{"compound": "Ta₃Ba₄LiO₁₂", "space_group": "P6₃mc", "method": "r2SCAN+D3", "calculated least direct gap [eV]": 3.71}
{"compound": "δ-diyttrium trisulfide", "system": "based on the r2SCAN crystal structure", "method": "HISS", "calculated least direct gap [eV]": 2.81, "lab value": "band gap = 2.58 eV (monoclinic)"}
{"compound": "2H-tungsten(IV) selenide", "system": "after r2SCAN+rVV10 structural relaxation", "method": "G0W0 from r2SCAN", "calculated least direct gap [eV]": 1.99, "lab value": "smallest direct gap = 1.62 eV (300 K, piezoreflectance)"}
{"compound": "In₃Ru", "space_group": "P4₂/mnm", "method": "r2SCAN0", "calculated least direct gap [eV]": 1.84}
{"compound": "Zn₂CaN₂", "space_group": "P3̄m1", "method": "optB88-vdW", "calculated least direct gap [eV]": 0.76, "lab value": "band gap = 1.92 eV (trigonal, isostructural to CaMg2N2, ceramic, 300 K, photoluminescence)"}
{"compound": "BaPdI₄O₁₂", "space_group": "P1", "system": "based on the r2SCAN crystal structure", "method": "G0W0 from r2SCAN", "calculated least direct gap [eV]": 4.17, "lab value": "band gap = 1.97 eV (UV-vis diffuse reflectance)"}
{"compound": "layered lithium cobalt dioxide", "method": "revPBE", "calculated least direct gap [eV]": 1.07}
{"compound": "hexagonal perovskite Ta₄Ba₅O₁₅", "method": "r2SCAN0", "calculated least direct gap [eV]": 5.75}
{"compound": "cubic CsPbCl3", "space_group": "Pm-3m", "method": "revPBE", "calculated least direct gap [eV]": 2.47}
{"compound": "gadolinium scandium oxide", "space_group": "Pnma", "system": "based on the r2SCAN crystal structure", "method": "LC-ωPBE", "calculated least direct gap [eV]": 11.69}
{"compound": "rocksalt rubidium fluoride", "space_group": "Fm3̄m", "method": "vdW-DF-cx", "calculated least direct gap [eV]": 5.93, "lab value": "band gap = 10.3 eV"}
{"compound": "ZnMn₂As₂", "space_group": "P3̄m1", "system": "based on the r2SCAN crystal structure", "method": "LAK", "calculated least direct gap [eV]": 0.84}